VPd₂Cu intermetallic (I4/mmm, no. 139) / DFT (PBEsol) / volume: 13 Å³/atom
B20 cobalt monosilicide (P2₁3, no. 198), +3% axial strain along [111] at fixed cross-section / MACE-MPA-0 (machine-learned potential) (remark: without LO-TO splitting) / highest-frequency Γ mode without LO–TO splitting: 394 1/cm [lab value: unstrained CoSi (P213): highest zone-centre phonon 420 cm⁻¹ (single crystal, infrared reflectivity)]
TaMn₄Ru intermetallic (F4̄3m, no. 216), +2% isotropic strain within the (111) plane / DFT (PBEsol) / electronic DOS in a window of about ±0.2 eV centered on the Fermi energy: 1.004 states/eV per atom / strain energy: 15.43 meV per atom / average in-plane stress (tensile positive): 9.981 GPa
Ti₂Ir₃RhSn₂ intermetallic (C222, no. 21) / PET-MAD-S 1.6 (machine-learned potential) / Voigt–Reuss–Hill shear modulus: 88.78 GPa / Young's modulus (Voigt–Reuss–Hill average): 232.8 GPa / highest zone-center phonon frequency of the computed cell: 294.6 1/cm / mixing enthalpy with respect to I4/mmm TiRh₂Sn and I4/mmm TiIr₂Sn: -1.366 meV per atom / Poisson's ratio (Hill): 0.311 / polycrystalline longitudinal sound velocity: 4.923 km/s
CdBiSbTe (R3m, no. 160) / DFT (r2SCAN) / formation energy: -0.2 eV/atom
scandium aluminum nitride ScAlN₂ (Cmmm, no. 65) / hybrid DFT (HSE06) / calculated energy gap: 2.0 eV
MgB₂C₂ (I4/mcm, no. 140) / DFT (r2SCAN) / formation energy: -0.1 eV/atom
NaMg₃ZnPAs₂ (Pmm2, no. 25) / LAK / conduction-band effective mass: 0.40 mₑ